{"compound": "monoclinic Se3 Te1 Zr2", "space_group": "Cm, #8", "system": "2D sheet, 1 layer", "method": "PBE+D3(BJ)", "remark": "doubtful", "density of states within about 0.2 eV of the Fermi energy [states/eV per atom]": 0.139}
{"compound": "GaAl3O6", "space_group": "R-3", "system": "(11-20) surface, 7.3 Å film", "method": "PBE0@PBE", "electron affinity (EA) [eV]": 3.47}
{"compound": "tetragonal Be1 Ca1 Ge2 Zn1 (100) surface", "space_group": "P4/nmm, #129", "system": "8.1 Å film", "method": "PET-MAD-S 1.6 (machine-learned potential)", "surface energy γ [J/m2]": 0.92}
{"compound": "rhombohedral B1 In1 P2", "space_group": "R3m, #160", "system": "Te substitutional on P (4-fold site), 1 in 14", "method": "DFT-LDA", "density of states within about 0.4 eV of the Fermi energy [states/eV per atom]": 0.206}
{"compound": "hexagonal Cu2 H2 Th1", "space_group": "P6/mmm, #191", "system": "neutral vacant Cu site, 30-atom cell, from the pure elements", "method": "r²SCAN+SOC", "remark": "doubtful: it includes the strain energy of another functional's geometry", "energy of formation [eV]": 0.58}
{"compound": "cubic gadolinium(III) oxide (Gd2O3)", "space_group": "Ia-3, #206", "system": "neutral O self-interstitial, 40-atom cell", "method": "r2SCAN meta-GGA", "net spin magnetisation per cell [μB]": 110, "maximum site-projected spin moment [μB]": 6.861}
{"compound": "orthorhombic silver tetrathiophosphate (Ag3PS4)", "space_group": "Pmn21, #31", "method": "r2SCAN meta-GGA", "calculated Eg (direct) [eV]": 1.592, "lab value": "band gap 2.43 eV (powder, diffuse reflectance)"}
{"compound": "neighborite (sodium magnesium trifluoride)", "system": "(001) slab, 10.7 Å film", "method": "r2SCAN meta-GGA", "ionization potential (IP) [eV]": 8.40}
{"compound": "In2PSb", "space_group": "P3m1", "system": "neutral In vacancy (next to 1 P and 3 Sb), 36-atom cell", "method": "r2SCAN meta-GGA", "average displacement of first-nearest-neighbor atoms away from the defect site [Å]": -0.457, "maximum change in position of a host atom [Å]": 0.549}
{"compound": "hexagonal zirconium mononitride (ZrN)", "space_group": "P63/mmc, #194", "system": "(10-10) slab, 5.5 Å film", "method": "DFT (PBEsol)", "mean nearest-neighbour (NN) spacing [Å]": 2.188, "film thickness t from the outermost nuclear positions [Å]": 3.925, "separation of the closest pair of atoms [Å]": 2.166}
{"compound": "orthorhombic In1 N3 Sc1 Y1", "space_group": "Pmmm, #47", "method": "DFT (PBEsol)", "polycrystalline P-wave velocity [km s⁻¹]": 7.287, "vt (polycrystal) [km s⁻¹]": 4.251, "Debye temperature ΘD from the average sound velocity [K]": 601.1}
{"compound": "trigonal Mo1 Nb1 S1 Se3", "space_group": "P3m1, #156", "system": "As substitutional on Se (site 1 of 3), 1 in 12", "method": "PET-MAD-S 1.6 (machine-learned potential)", "remark": "doubtful: it includes the strain energy of another functional's geometry", "substitution energy E_sub [eV]": 1.16}
{"compound": "trigonal As1 Sb1 Sr1 Zn2 (11-20) surface", "space_group": "P3m1, #156", "system": "4.3 Å film", "method": "DFT (PBE)", "remark": "doubtful: it includes the strain energy of another functional's geometry", "surface energy γ [J/m2]": 0.47}
{"compound": "orthorhombic F1 Hf1 N1 (100) surface", "space_group": "Pmn21, #31", "system": "6.6 Å film", "method": "optB88-vdW", "calculated Eg (direct) [eV]": 2.318}
{"compound": "rhombohedral Ge1 Se1 Sn1 Te1", "space_group": "R3m, #160", "method": "DFT (PBEsol)", "wavenumber of the lowest-lying optical phonon at the Brillouin zone centre (negative if imaginary) [cm^-1]": 69.46}
{"compound": "trigonal C1 Ru1 Ti1 V1", "space_group": "P-3m1, #164", "method": "PET-OMAD-S (machine-learned potential)", "Hill shear modulus [GPa]": 76.41, "Hill Young's modulus EH [GPa]": 207.1, "c11 [GPa]": 402.0, "c12 [GPa]": 148.2, "c13 [GPa]": 151.7, "c33 [GPa]": 438.4}